Simulation summary

1. MgNi3P2 (C2/m): the RPA on formation and cohesion (on r2SCAN's orbitals) formation energy by the RPA -0.54 eV per atom, cohesive energy by the RPA 4.01 eV per atom
2. ScNi4Si2 (P42/mnm): the RPA on formation and cohesion (on r2SCAN's orbitals) formation energy by the RPA -0.59 eV per atom, cohesive energy by the RPA 4.86 eV per atom
3. TiPt6In (Fm-3m): the RPA on formation and cohesion (on r2SCAN's orbitals) (remark: from hcp Ti) formation energy by the RPA -0.66 eV per atom
4. Ni4GeAs (Pnma): the RPA on formation and cohesion (on r2SCAN's orbitals) (remark: from grey As) formation energy by the RPA -0.22 eV per atom
5. AlSi2C2N (P63mc): the RPA on formation and cohesion (on r2SCAN's orbitals) formation energy by the RPA -0.74 eV per atom, cohesive energy by the RPA 5.93 eV per atom
6. beryllium telluride (F-43m): the RPA on formation and cohesion (on r2SCAN's orbitals) formation energy by the RPA -0.57 eV per atom, cohesive energy by the RPA 3.27 eV per atom; vs experiment: cohesive energy = 661 kJ/mol, or 3.43 eV per atom (heats of formation)
7. Ti3W5Ru2 (P4/mmm): the RPA on formation and cohesion (on r2SCAN's orbitals) (remark: from hcp Ti) formation energy by the RPA -0.31 eV per atom
8. NiAs-type magnesium monosulfide: the RPA on formation and cohesion (on r2SCAN's orbitals) formation energy by the RPA -1.73 eV per atom, cohesive energy by the RPA 3.78 eV per atom; vs experiment: MgS (Fm-3m): formation enthalpy = -346 kJ/mol, or -1.793 eV/atom (298.15 K), cohesive energy = 4.04 eV per atom (with the zero-point energy taken out)